Simulation summary

Within r2SCAN, Cr1 S3 V1 (P2_1/m) is found to have a bulk modulus B of 71 GPa.
Al4 Cr31 Rh5 (P4/mmm) was studied in r2SCAN, where its bulk modulus B equals 124 GPa.
A fluorine interstitial (F_i) in B-Ta2O5 was studied in r2SCAN, against HSE06's band edges, where its donor CTL below the CB minimum equals 2.81 eV, its deepest defect energy level (above the VBM or below the CBM, whichever is closer) equals 1.88 eV and its acceptor ionization energy equals 1.88 eV.
Rh1 Ru1 Sc1 Te2 Zr1 (R3m) was studied in PBEsol, where its magnetic moment equals 0.00 Bohr magnetons per atom.
Within the study of adsorption in HSE06 (starting from r2SCAN+rVV10's structures), a (011)-oriented K2 Rb1 S1 Se3 V1 surface (Pnma) (slab: large) is found to have a HSE06 adsorption energy of H of 0.12 eV.
Within r2SCAN+rVV10, Cd1 S1 Se1 Zn1 (Pna2_1) is found to have a modulus of rigidity of 22 GPa and an elastic modulus (E) of 60 GPa.
Within r2SCAN+rVV10, Ba2 H4 Pd1 (Pnma) is found to have a formation enthalpy of -0.59 eV atom⁻¹.
Within PBEsol, La5 Si4 (P4_12_12) is found to have an average surface energy γ_avg of the Wulff particle of 1.02 J/m2, a Wulff area ratio A_{hkl}/A_total for the dominant form of 31 %, an ECS flatness of 1.02, an elongation of the equilibrium morphology of 1, an ECS sphericity of 0.97 and a formation energy of a 5 nm nanoparticle of -0.484 eV atom⁻¹.
Within rev-vdW-DF2, PtAs2 (Pa-3) is found to have a formation enthalpy of -0.50 eV atom⁻¹. Experimentally, it has a formation enthalpy of -176 kJ/mol (give or take 0.051, at 298 K, from decomposition pressures by torsion effusion).
C2 Re2 Ta1 (P6_3/mmc) was studied in r2SCAN, where its bulk modulus B equals 372 GPa.
Cs2 Sn1 Te3 (C2/m) was studied in HSE06+D3, where its magnetic moment equals 0.00 Bohr magnetons per atom.
Sn1 Ta1 W4 (I4/mmm) was studied in r2SCAN, where its formation enthalpy equals 0.02 eV atom⁻¹.
Within G0W0 from r2SCAN (with r2SCAN's spin-orbit coupling added), O4 Sn3 (P2_1/c) is found to have a calculated ΔEg (direct minus fundamental, SOC-corrected G0W0) of 0.24 eV.
Within r2SCAN, a (110)-oriented Ag2 Cr1 O4 surface (Fddd) (spin-unpolarized) is found to have a specific surface energy of 0.53 J/m2.
S24 Sn1 V16 (P-31m) was studied in r2SCAN, where its average volume per atom equals 16.8 Å³ per atom.
Nb1 Rb1 Se2 (R3m) was studied in r2SCAN+rVV10, where its ρ_calc equals 5.88 g/cm^3, its energy above the convex hull of competing phases equals 62 meV atom⁻¹ and its E_coh equals 4.39 eV atom⁻¹.
Ca2MgCdAs2Te (R3m) was studied in r2SCAN+rVV10, where its modulus of rigidity equals 35 GPa and its elastic modulus (E) equals 85 GPa.
Within r2SCAN, Al4 C1 O4 (Cc) is found to have a modulus of rigidity of 77 GPa and an elastic modulus (E) of 194 GPa.
Within r2SCAN+rVV10, Ba3Si2Te2 (P2/c) is found to have a formation enthalpy of -1.29 eV atom⁻¹.
Within r2SCAN+U, CdI2-type MnO2 is found to have a ρ_calc of 4.33 g/cm^3 and an energy above the convex hull of competing phases of 54 meV atom⁻¹. When MnO2 (pyrolusite, P42/mnm) is measured, the density is 5.234 g/cm³ (X-ray).
Ca1 Na1 O4 Sb1 (Pnma) was studied in r2SCAN, where its ρ_calc equals 4.68 g/cm^3, its energy above the convex hull of competing phases equals -3 meV atom⁻¹ and its E_coh equals 4.69 eV atom⁻¹.
SnNb8O21 (P2/c) was studied in the study of doping limits (r2SCAN, against HSE06's band edges), where its VBM-referenced Fermi energy at the hole-doping limit equals 0.88 eV.
Os1 Ru1 Si4 (Cmce) was studied in HSE06, where its calculated direct gap Eg^dir equals 1.45 eV and its calculated energy gap including spin-orbit interaction equals 1.37 eV.
F4 In1 O2 V1 (P-1) was studied in HSE06, where its calculated direct gap Eg^dir equals 4.44 eV and its calculated energy gap including spin-orbit interaction equals 4.39 eV.